DFT results

PBE+D3(BJ) run on trigonal Zn₂PCl in P3m1, no. 156 finished: mean atomic volume = 22.0 Å³ per atom
PBEsol run on Pb2FeTaO6 in P4/mmm (remark: not the ground state) finished: magnetic moment = 0.38 μB per atom
r²SCAN run on CoBr₂, 2D form, on the lattice of CoCl2 finished: IP = 6.21 eV
PBEsol run on MgZn3S4 in Pm finished: min. S–1NN distance = 2.302 angstrom, d_max from S to its first coordination shell = 2.441 angstrom
PBE+D3(BJ) run on tetragonal SnInCu₆ in P4/mmm, no. 123, -0.5% biaxial strain in the (001) plane finished: mean atomic volume = 14.0 Å³ per atom
PBE run on rhombohedral Pb₅S₃Te₂ in R3̄m, no. 166, +1.6% biaxial strain in the (0001) plane, other dimensions held (remark: doubtful) finished: CBM effective mass = 0.13 m0
PBE run on rhombohedral NbTaLiNaO₆ in R3, no. 146, -1.6% biaxial strain in the (0001) plane finished: CBM effective mass = 1.49 m0
PET-OMat-S (machine-learned potential) run on rhombohedral TiHfCs₄Cl₁₂ in R3̄m, no. 166 finished: Hill-averaged shear modulus GH = 3.80 GPa, isotropic Young's modulus in the Voigt–Reuss–Hill (VRH) scheme = 9.88 GPa, stiffness matrix element C11 = 13.51 GPa, stiffness matrix element C12 = 5.68 GPa, stiffness matrix element C13 = 5.35 GPa, stiffness matrix element C33 = 14.52 GPa
GFN1-xTB (tight binding) run on monoclinic SnTi₃O₈ in C2/m, no. 12 finished: directional harmonic mean hole mass ⟨1/mh*⟩⁻¹ = 0.863 m0
PBE run on monoclinic TiHfO₄ in P2₁, no. 4, +1% uniaxial strain along [100], other dimensions held finished: mean nearest-neighbour (NN) spacing = 1.994 angstrom, min. Ti–1NN distance = 1.870 angstrom, d_max from Ti to its first coordination shell = 2.268 angstrom
HSE06 run on GeSe, 2D form, +1.5% biaxial strain in its plane finished: calculated band gap = 1.41 eV
PBEsol run on orthorhombic NbRuO₄ in Cmmm, no. 65 finished: enthalpy of formation = -1.92 eV/atom
PET-OMat-S (machine-learned potential) run on monoclinic NiPd₂IrSi₄ in Pm, no. 6 finished: bulk modulus B = 163 GPa
MACE-MPA-0 (machine-learned potential) run on tetragonal Zr₂CrN₃ in I4/mmm, no. 139 finished: enthalpy of formation = -1.27 eV/atom
PET-OMAD-S (machine-learned potential) run on MnP-type NiSi, -1% biaxial strain in the (100) plane finished: mean atomic volume = 11.7 Å³ per atom; vs experiment: unstrained NiSi (Pnma): volume 12.10 Å³/atom (diffraction)
PBEsol run on K5CuSb2 in R-3m finished: mean atomic volume = 34.9 Å³ per atom
HSEsol run on MnBi2S4, sheet finished: max. atomic spin moment ms = 4.469 μ_B
r²SCAN run on zinc-blende GaN in F-43m, +3% biaxial strain in the (001) plane, other dimensions held (remark: without LO-TO splitting) finished: highest-frequency Γ mode without LO–TO splitting = 500 cm⁻¹; vs experiment: unstrained GaN (F-43m): highest zone-centre phonon 552 cm⁻¹
LDA run on trigonal TiSi₃C₄ in P3m1, no. 156, -4.5% uniaxial strain along [11-20], other dimensions held finished: mean nearest-neighbour (NN) spacing = 1.859 angstrom, min. C–1NN distance = 1.842 angstrom, d_max from C to its first coordination shell = 2.042 angstrom
MACE-MPA-0 (machine-learned potential) run on HfNb2TiC4 in C2/m, -0.5% biaxial strain in the (100) plane finished: strain-induced change in total energy = 0.998 meV atom⁻¹, ⟨σ∥⟩ (tension positive) = -2.819 GPa
HSE06 run on trigonal YScN₂ in P3m1, no. 156 finished: calculated band gap = 2.26 eV
r²SCAN run on hexagonal Cd₃Se₂Te in P6₃mc, no. 186 finished: a = 4.441 angstrom, c lattice constant = 21.76 angstrom, ρ = 5.565 g/cc, mean nearest-neighbour (NN) spacing = 2.687 angstrom
PBE run on cubic Laves phase Al₂Lu in Fd3̄m, no. 227 finished: softest optical mode frequency at q = 0 (negative if unstable) = 109.3 cm⁻¹
r²SCAN run on orthorhombic V₃YBa₂O₈ in Cmmm, no. 65 finished: max. atomic spin moment ms = 1.850 μ_B
PBEsol run on tetragonal NiFeB₂ in I4̄m2, no. 119 finished: D(E) averaged from about 0.2 eV below to about 0.2 eV above EF = 0.623 states/eV per atom, spin polarization near the Fermi level = -44.70 %, max. atomic spin moment ms = 1.085 μ_B
PBEsol run on CsKF2 in R-3m, at 2 GPa finished: stiffness matrix element C33 = 52.66 GPa, stiffness matrix element C44 = 23.60 GPa, νH = 0.318, polycrystalline longitudinal sound velocity = 3.795 km/s, transverse wave speed cT in a polycrystalline solid = 1.960 km/s, elastic-constant Debye temperature TD = 236.5 K
PBE run on orthorhombic TiHfSi₄ in F222, no. 22, at 5 GPa finished: mean atomic volume = 14.8 Å³ per atom
LDA run on HfTiF8 in P2 (remark: doubtful: it includes the strain energy of another functional's geometry) finished: enthalpy of formation = -3.64 eV/atom
LDA run on MoWS4 in P-3m1 finished: mean atomic volume = 17.1 Å³ per atom
SevenNet-l3i5 (machine-learned potential) run on orthorhombic Ni₃Pd₂RuSi₃ in Amm2, no. 38 finished: mean atomic volume = 12.6 Å³ per atom
PBEsol run on rhombohedral Mg₂GeSiO₆ in R3, no. 146 finished: CBM effective mass = 0.38 m0
PET-OMAD-S+D3(BJ) (machine-learned potential) run on orthorhombic P₂Te₃ in Pnma, no. 62, -2% biaxial strain in the (100) plane finished: mean atomic volume = 23.2 Å³ per atom